DFT results

- ordered Ge1.5Si1.5N4 [P-6]: HSE06@PBE computed widest gap near the Fermi level 4.771 eV, computed gap between filled and empty levels 4.771 eV
- ordered GaP0.2As0.8 [Cm]: WC computed widest gap near the Fermi level 0.647 eV, computed gap between filled and empty levels 0.647 eV [experimental value: GaP0.2As0.8 (alloy, F-43m): band gap 1.62 eV (300 K)]
- Ga2S2Te [I41md], Pb_Ga center, on 1 of 12 sublattice sites: DFT (PBEsol) computed widest gap near the Fermi level 0.919 eV, computed gap between filled and empty levels 0.000 eV
- cubic perovskite CsHgF3, Ca_Hg center, on 1 of 7 sublattice sites: DFT-LDA computed widest gap near the Fermi level 0.973 eV, computed gap between filled and empty levels 0.973 eV
- RhAlO3 [P63/mmc], N substituting for O (4-fold site), 16.7% N: HSE06 hybrid DFT computed widest gap near the Fermi level 2.174 eV, computed gap between filled and empty levels 0.719 eV, net spin moment of the cell 1 μB, largest spin moment on one atom 0.536 μB
- Na3Ag2Cl5 [Immm], neutral Na_i center, 30-site supercell: DFT (PBEsol) computed widest gap near the Fermi level 1.496 eV, computed gap between filled and empty levels 0.000 eV
- Ga2AlPAs2 [I-4m2]: rSCAN computed widest gap near the Fermi level 1.775 eV, computed gap between filled and empty levels 1.775 eV
- GeSSe, two-dimensional crystal: HSE06 hybrid DFT computed widest gap near the Fermi level 0.777 eV, computed gap between filled and empty levels 0.777 eV
- SnGe2SeTe2 [P3m1]: PW91 computed widest gap near the Fermi level 0.511 eV, computed gap between filled and empty levels 0.511 eV
- CdHgS2 [Cm], Mn substituting for Cd, under +0.8% of biaxial strain in the (10-10) plane, 25% Mn: HSEsol (remark: doubtful: the step to a band edge, which was taken from another method's bands, may not hold here) computed widest gap near the Fermi level 0.926 eV, computed gap between filled and empty levels 0.926 eV
- ordered Ge0.5Sn0.5O2 [Cmmm]: r2SCAN+D3(BJ)-ATM computed widest gap near the Fermi level 1.892 eV, computed gap between filled and empty levels 1.892 eV
- Ge7Sn [Pmn21], neutral Ge-on-Sn antisite, 32-atom cell: PBE0 (remark: doubtful) computed widest gap near the Fermi level 0.348 eV, computed gap between filled and empty levels 0.348 eV [experimental value: Ge7Sn (alloy, Fd-3m): band gap 0.49 eV (film, 4 K, photoluminescence peak)]
- ordered Ge0.75Si0.25 [R3m]: rSCAN computed widest gap near the Fermi level 0.630 eV, computed gap between filled and empty levels 0.630 eV
- Mg3SSeTe [P3m1]: DFT (PBEsol) computed widest gap near the Fermi level 1.354 eV, computed gap between filled and empty levels 1.354 eV
- MgCdIn4O8 [F-43m], F_O center (next to 3 In and 1 Mg), doped with 6.25% fluorine: WC computed widest gap near the Fermi level 1.066 eV, computed gap between filled and empty levels 0.000 eV
- ordered Hf0.25Ti0.75O2 [P2/m]: HSE06 hybrid DFT computed widest gap near the Fermi level 3.584 eV, computed gap between filled and empty levels 3.584 eV
- CsNaH2O2 [Pm], neutral Na vacancy, 48-atom cell: DFT (PBE) computed widest gap near the Fermi level 2.686 eV, computed gap between filled and empty levels 0.000 eV
- ordered Mg0.2Zn0.8O [I-4m2], Cl_O center (site 3 of 3), doped with 10% chlorine: DFT (PBE) computed widest gap near the Fermi level 1.030 eV, computed gap between filled and empty levels 0.000 eV [experimental value: Mg0.2Zn0.8O (alloy, wurtzite, P63mc): optical gap 3.75 eV (film, 300 K, nominal composition, Mg fraction 0.1725 by EDX, Tauc plot of absorption)]
- Bi2Sb4Te9 [P-1], Se_Te center (site 3 of 5), on 1 of 18 sublattice sites: HSEsol computed widest gap near the Fermi level 0.294 eV, computed gap between filled and empty levels 0.294 eV
- CdSiN2 [R3m], neutral N vacancy (4-fold site), 28-atom cell: DFT (PBE) computed widest gap near the Fermi level 0.321 eV, computed gap between filled and empty levels 0.000 eV
- BaGaBO3H2 [P63/m]: DFT-LDA computed widest gap near the Fermi level 3.350 eV, computed gap between filled and empty levels 3.350 eV
- GeSi5 [I-4m2], Mg_Si center (site 2 of 3), on 1 of 25 sublattice sites: DFT (PBEsol) computed widest gap near the Fermi level 0.335 eV, computed gap between filled and empty levels 0.000 eV
- orthorhombic MgSiN2 [Pna21]: DFT (PBE) computed widest gap near the Fermi level 4.162 eV, computed gap between filled and empty levels 4.162 eV [experimental value: band gap 5.6 eV (X-ray emission and absorption)]
- TiS3 [P21/m]: r2SCAN+D3(BJ)-ATM computed widest gap near the Fermi level 0.493 eV, computed gap between filled and empty levels 0.493 eV [experimental value: band gap 1.3 eV]